Simulation summary

CrB<sub>4</sub>O<sub>6</sub>N (space group No. 216) by r2SCANh => maximum atomic magnetic moment μ<sub>max</sub> 2.39 μB, saturation magnetisation μ_0M_s 0.00 T, energy change from FM to the most stable non-FM ordering -9 meV per magnetic atom
Cr<sub>2</sub>Np<sub>2</sub>C<sub>3</sub> (space group No. 12) by r²SCAN => maximum atomic magnetic moment μ<sub>max</sub> 2.66 μB, saturation magnetisation μ_0M_s 0.00 T, abs(P(E<sub>F</sub>)) 0.00 %, energy change from FM to the most stable non-FM ordering -62 meV per magnetic atom
VTiPb<sub>2</sub>O<sub>6</sub> (space group No. 107) by r²SCAN => maximum atomic magnetic moment μ<sub>max</sub> 0.69 μB, saturation magnetisation μ_0M_s 0.00 T, energy change from FM to the most stable non-FM ordering -10 meV per magnetic atom
CmFeB (space group No. 129) by r²SCAN (remark: the magnetic order is undecided) => maximum atomic magnetic moment μ<sub>max</sub> 6.85 μB, saturation magnetisation μ_0M_s 1.41 T, abs(P(E<sub>F</sub>)) 10 %, energy change from FM to the most stable non-FM ordering 2 meV per magnetic atom
Ta5Nb4Ni28 (space group P21/m) by r²SCAN (remark: the magnetic order is undecided) => maximum atomic magnetic moment μ<sub>max</sub> 0.24 μB, saturation magnetisation μ_0M_s 0.01 T, abs(P(E<sub>F</sub>)) 4 %, energy change from FM to the most stable non-FM ordering 0.0 meV per magnetic atom
SnFe<sub>8</sub> (space group No. 148) by r²SCAN => maximum atomic magnetic moment μ<sub>max</sub> 2.80 μB, saturation magnetisation μ_0M_s 2.14 T, abs(P(E<sub>F</sub>)) 33 %, energy change from FM to the most stable non-FM ordering 250 meV per magnetic atom
Nb<sub>3</sub>TiO<sub>6</sub> (space group No. 182) by r2SCAN+U (remark: the magnetic order is undecided) => maximum atomic magnetic moment μ<sub>max</sub> 0.76 μB, saturation magnetisation μ_0M_s 0.10 T, energy change from FM to the most stable non-FM ordering 0.0 meV per magnetic atom
Co<sub>2</sub>B (space group No. 140) by r²SCAN => maximum atomic magnetic moment μ<sub>max</sub> 1.43 μB, abs(P(E<sub>F</sub>)) 46 %, energy change from FM to the most stable non-FM ordering 46 meV per magnetic atom; vs lab value: ordered moment 0.76 μB (tetragonal I4/mcm, for Co, magnetization)
TiMnO<sub>3</sub> (space group No. 161) by r2SCAN+U => maximum atomic magnetic moment μ<sub>max</sub> 4.16 μB, saturation magnetisation μ_0M_s 0.00 T, energy change from FM to the most stable non-FM ordering -22 meV per magnetic atom; vs lab value: ordered moment 3.9 μB (for Mn, 2 K, neutron diffraction)
FeMn<sub>2</sub>C (space group No. 14) by r²SCAN => maximum atomic magnetic moment μ<sub>max</sub> 2.83 μB, saturation magnetisation μ_0M_s 0.57 T, abs(P(E<sub>F</sub>)) 3 %, energy change from FM to the most stable non-FM ordering -66 meV per magnetic atom
TaCrO<sub>4</sub> (space group No. 10) by r2SCAN+U (remark: the magnetic order is undecided) => maximum atomic magnetic moment μ<sub>max</sub> 2.46 μB, saturation magnetisation μ_0M_s 0.17 T
Ti3Se4 (space group P63/m) by r²SCAN => maximum atomic magnetic moment μ<sub>max</sub> 0.60 μB, saturation magnetisation μ_0M_s 0.00 T, abs(P(E<sub>F</sub>)) 9 %, energy change from FM to the most stable non-FM ordering -4 meV per magnetic atom